Calculated properties

FeBC (space group P6_3mc, No. 186), +0.5% isotropic strain within the (11-20) plane / GGA-PBE / average volume per atom 8.1 Å^3/atom
high quartz (silica) / HSE06@PBE / computed minimum vertical band gap 7.571 eV [observed: SiO2 (P42/mnm): optical gap = 8.75 eV (single crystal, 290 K, optical absorption threshold)]